We ran mTASK on Fe3CrZr2 (R-3m, #166) (remark: not the ground state) and found that its DOS near E_F (about ±0.2 eV) is 0.545 states/eV per atom, its spin polarisation near the Fermi level is -45.01 % and its largest single-site spin moment (m_max) is 3.332 Bohr magnetons.
We ran OFR2 on AgPtTi (I4mm, #107) and found that its ΔE_f is -0.54 eV atom⁻¹.
When CsOsF6 (R-3m) is calculated with HISS, the calculated band gap is 4.84 eV.
When Sn2Pt3S2 (R-3m, #166) is calculated with r²SCAN, the cell volume per atom is 20.4 Å³/atom.
When AlGaSrS4 (P4/nbm, #125) is calculated with GGA-PBEsol, the lowest optical phonon frequency at Γ (imaginary shown as negative) is 58.14 1/cm, the ⟨ε_∞⟩ is 5.210, the isotropically averaged refractive index n(λ → ∞) is 2.283 and the optical birefringence (extraordinary minus ordinary) is 0.202.
We ran r2SCAN+rVV10 on Zn3PbSe3Te (R3m, #160) (lattice parameters set to CdZn3Se3Te values) and found that its calculated band gap is 0.99 eV.
We ran DFT-LDA on InZnSm2 (P4/mmm, #123) and found that its DOS near E_F (about ±0.2 eV) is 6.114 states/eV per atom, its average Fermi velocity is 0.536 10⁵ m/s, its spin polarisation near the Fermi level is 89.83 % and its largest single-site spin moment (m_max) is 5.669 Bohr magnetons.
We ran GGA-PBEsol on Au3RbS2 (P-3m1, #164) and found that its elastic stiffness coefficient c13 is 9.70 GPa, its elastic stiffness coefficient c33 is 13.62 GPa, its elastic stiffness coefficient c44 is 7.35 GPa, its isotropic Poisson ratio (VRH) is 0.310, its polycrystalline longitudinal sound velocity is 1.698 km s⁻¹ and its polycrystalline shear wave velocity is 0.890 km s⁻¹.
We ran revM11 on ZnRbCsS (F-43m, #216) and found that its calculated lowest direct band-gap energy E_dir is 7.460 eV.
When ZrPtGe (P63mc) is calculated with r2SCAN+rVV10, the DOS near E_F (about ±0.2 eV) is 0.235 states/eV per atom.
When Cd2ZnMgTe4 (Cm, #8) ((010) biaxial strain, ε = +1.5%) is calculated with r²SCAN, the E_strained − E_unstrained is 3.362 meV atom⁻¹ and the ⟨σ_∥⟩ (tension positive) is 1.076 GPa.
We ran r²SCAN on BiY2O2 (I4/mmm, #139) ((100) biaxial strain, ε = +2.4%) (remark: without LO-TO splitting) and found that its top zone-centre optical mode is 533 1/cm.
When Ca4As2ClBr (P2/m, #10) is calculated with GGA-PBEsol, the bulk modulus K is 35 GPa.
When GaCd2LiTe4 (I-42m, #121) is calculated with HSE, the cell volume per atom is 32.7 Å³/atom.
When Zn2Hg2CdS5 (I-4m2, #119) is calculated with GGA-PBEsol, the lowest optical phonon frequency at Γ (imaginary shown as negative) is 24.89 1/cm.
We ran r²SCAN on In3Rh2Zr3 (P-62m, #189) and found that its DOS near E_F (about ±0.2 eV) is 0.402 states/eV per atom.
When B3N2As (P3m1) is calculated with r²SCAN, the cell length a is 2.848 angstrom, the c is 7.091 angstrom, the density is 4.512 g cm⁻³, the average nearest-neighbor distance ⟨d_NN⟩ is 1.634 angstrom, the distance from arsenic to the closest atom in its first coordination shell is 1.891 angstrom and the maximum first-shell As–neighbour separation r_max is 2.065 angstrom.
When GaInS3 (Cmc2_1, #36) ((010) biaxial strain, ε = -0.75%) is calculated with DFT-LDA, the calculated lowest direct band-gap energy E_dir is 1.766 eV. As measured, unstrained GaInS3 (P61) has a band gap of 2.73 eV (imaging spectroscopic ellipsometry).
When Ga2PSb (Pmc2_1, #26) is calculated with DFT-LDA (remark: doubtful: the gap is so narrow that the bands may be crossed or inverted), the calculated band gap is 0.03 eV.
When Hf2Sc2O7 (C2/m, #12) is calculated with r²SCAN, the cell volume per atom is 14.5 Å³/atom.
When Ru2VNb (P4/mmm, #123) is calculated with HSE, the ΔE_f is -0.28 eV atom⁻¹.
We ran PET-OMAD-S (machine-learned potential) on InScS2 (R3m, #160) ((0001) biaxial strain, ε = -1.2%) and found that its E_strained − E_unstrained is 1.920 meV atom⁻¹ and its ⟨σ_∥⟩ (tension positive) is -1.220 GPa.
We ran r²SCAN on Sc4TeSe5 (C2, #5) (remark: doubtful) and found that its electron band mass is 1.23 mₑ.
When Ag2CdSiS2Te2 (Fmm2) is calculated with PET-OMAD-S (machine-learned potential), the ΔE_f is -0.25 eV atom⁻¹.